formula	space group	case	theory	volume [Å³/atom]	experimental value
Na$_3$Cu$_2$AuC$_6$	#12	-	B3LYP	18.6	-
monoclinic Cu2SiS3	Cc	-	PBE0	17.8	-
Ba$_2$GaO$_4$	#139	-	SevenNet-0 (machine-learned potential)	15.9	-
rock-salt CaO	Fm-3m	-	r²SCAN+D4	13.7	volume 13.97 Å³/atom (293 K, diffraction)
Li$_7$TaO$_6$	#146	-1.2% axial strain in the [0001] direction	DFT-PBEsol	9.1	-
ordered Sn$_{0.25}$Si$_{0.75}$	#187	-	DFT-PBEsol	23.2	-
BaPb2	Pnma	-	DFT-PBEsol	35.6	-
Zn$_5$Ag	#123	-	PET-OMat-S (machine-learned potential)	15.5	-